First-principles data

We ran PET-OMat-S (machine-learned potential) on AlB2N2P in P3m1, trigonal ((0001)-plane biaxial strain: -0.75%) and found that its V/N is 9.5 Å3/atom. When BN in F-43m, cubic is calculated with PBEsol, the V/N is 5.9 Å3/atom. Experiment gives BN (F-43m) a volume of 5.91 Å³/atom (diffraction). When L12 Pt3Sn in Pm-3m, cubic ((001)-plane biaxial strain: +2%) is calculated with PBEsol, the V/N is 16.3 Å3/atom. In the lab, unstrained Pt3Sn (Pm-3m) shows a volume of 16.00 Å³/atom (diffraction). When CaSn in Cmcm is calculated with PBE, the V/N is 30.9 Å3/atom.